{"compound": "S3 Se1 Zn4", "space_group": "P3m1, No. 156", "system": "-2% biaxial strain in the (0001) plane", "method": "PET-OMat-S (machine-learned potential)", "strain energy per atom [meV per atom]": 7.585, "mean in-plane stress (negative in compression) [GPa]": -2.942}
{"compound": "HfSi2N4", "space_group": "P21/m", "method": "GGA-PBEsol", "theoretical band gap [eV]": 2.2}
{"compound": "ReO3-type tungstia", "method": "GGA-PBEsol", "lowest Γ-point phonon frequency excluding acoustic modes (imaginary reported as negative) [cm⁻¹]": -247.9}
{"compound": "FeCoPt2", "space_group": "P4/mmm", "method": "EAM (force field)", "volume [Å3/atom]": 13}
{"compound": "Co3 Ir1 Si4", "space_group": "R3, No. 146", "method": "GGA-PBE", "remark": "without LO-TO splitting", "ω_max(Γ) [cm⁻¹]": 421}
{"compound": "Hg3P2", "space_group": "Pn-3m", "method": "LAK", "D(E) averaged from about 0.2 eV below to about 0.2 eV above E_F [states/eV per atom]": 0.328}
{"compound": "GaAl11", "space_group": "Amm2", "system": "+3.38% shear strain between [010] and [001]", "method": "PBE+D3(BJ)", "D(E) averaged from about 0.4 eV below to about 0.4 eV above E_F [states/eV per atom]": 0.379}
{"compound": "TiO2", "space_group": "P42/nmc", "system": "at 8 GPa", "method": "GGA-PBEsol", "volume [Å3/atom]": 9, "experiment": "TiO2 (P42/mnm) at ambient pressure: volume = 10.41 Å³/atom (diffraction)"}
{"compound": "rock-salt sodium bromide", "method": "AM05", "static relative permittivity": 7, "experiment": "static permittivity = 6.1 (B1, at 2 MHz)"}
{"compound": "zinc-blende boron monoarsenide", "system": "-2.4% biaxial strain in the (001) plane", "method": "PET-OMat-S (machine-learned potential)", "strain energy per atom [meV per atom]": 15.84, "mean in-plane stress (negative in compression) [GPa]": -7.777}
{"compound": "Sn2ZnO3", "space_group": "C2/m", "system": "+1% biaxial strain in the (001) plane", "method": "r²SCAN", "a [Å]": 9.598, "b [Å]": 5.439, "unit-cell parameter c [Å]": 8.219, "mass density [g/cc]": 5.873, "avg. NN distance r_NN [Å]": 2.110, "minimum first-shell coordination distance d_min of Sn [Å]": 2.164}
{"compound": "C6 Si5 Sn1", "space_group": "C2, No. 5", "system": "at 15 GPa", "method": "GLLB-SC", "average electron effective mass [m0]": 0.30}
{"compound": "Ge3 N8 Si3", "space_group": "C2, No. 5", "system": "+1.5% biaxial strain in the (001) plane", "method": "HSE06@PBE", "theoretical band gap [eV]": 4.2}
{"compound": "Fe6 Ga6 Hf1", "space_group": "Immm, No. 71", "system": "+3% biaxial strain in the (001) plane", "method": "DFT-LDA", "longest center-to-vertex distance in the Fe coordination polyhedron [Å]": 2.603, "strain perpendicular to the (001) plane [%]": -1.783}
{"compound": "NbTe2", "system": "sheet, -1.2% biaxial strain in its plane", "method": "rSCAN", "WF [eV]": 5.2}
{"compound": "Ba4 Cd1 O5", "space_group": "I4/mmm, No. 139", "method": "WC", "hole effective mass (harmonic mean over directions) [m0]": 1.076}